Calculated properties

formula  space group  system  functional  remark  calculated electronic band gap [eV]  measured
KSn2I5  I4/mcm  -  GLLB-SC  -  2.63  -
GeSi2O6  C222  -0.75% biaxial strain in the (001) plane  HSE06  -  6.56  -
Mo  -  -  LAK  -  0.00  band gap 0 eV (a metal, no gap)
SnWTe4  P2/m  at 4 GPa  rev-vdW-DF2  -  0.00  -
In2AlAs3  P3m1  -  PBE  -  0.00  -
CsNaF2  P4/mmm  -  GW (G₀W₀@PBE)  -  7.14  -
SnSi2O6  C222  at 2.5 GPa  r2SCAN  -  4.08  -
VZr  Pm-3m  -  SCAN  not the ground state  0.00  -